compound	symmetry	case	expt.	method	Curie temperature by the fit to orders [K]
rhombohedral CrPdKF6	#146	-	-	r2SCAN+U fit to orders, Monte Carlo	148
Cs3CoFeO5	Pm	transition: Curie	-	r2SCAN+U fit to orders, Monte Carlo	482
rhombohedral Mn2S6O21	#146	transition: Curie	-	r2SCAN fit to orders, Monte Carlo	28
monoclinic WFeCl6	#9	transition: Curie	-	r2SCAN+U+rVV10 fit to orders, Monte Carlo	129
rhombohedral MnCoLa2O6	#148	transition: Curie	MnCoLa2O6 (P21/c): Curie temperature = 225 K (roughly)	r2SCAN+U fit to orders, Monte Carlo	241
monoclinic Mn3Ni2F10	#12	transition: Curie	-	r2SCAN+U fit to orders, Monte Carlo	80
monoclinic V2F5	#15	-	-	r2SCAN+U fit to orders, Monte Carlo	59
NiTcCl6	R-3	transition: Curie	-	r2SCAN+rVV10 fit to orders, Monte Carlo	200
cubic Cr2CaSe4	#227	-	-	r2SCAN fit to orders, Monte Carlo	222
NiMn7O12	C2/c	transition: Curie	-	r2SCAN+U fit to orders, Monte Carlo	140
trigonal CrRbF3	#152	transition: Curie	-	r2SCAN+U fit to orders, Monte Carlo	77
monoclinic CrCo2LiO4	#10	transition: Curie	-	r2SCAN+U fit to orders, Monte Carlo	169
tetragonal MnCoCs2F6	#139	transition: Curie	MnCoCs2F6 (12R, R-3m): Curie temperature = 53 K	r2SCAN+rVV10 fit to orders, Monte Carlo	161
orthorhombic VOBr2	#44	-	-	r2SCAN+U+rVV10 fit to orders, Monte Carlo	17
trigonal Cr2Se2BrCl	#156	transition: Curie	-	r2SCAN+rVV10 fit to orders, Monte Carlo	269
rhombohedral V3Cr2Se6	#146	transition: Curie	-	r2SCAN fit to orders, Monte Carlo	325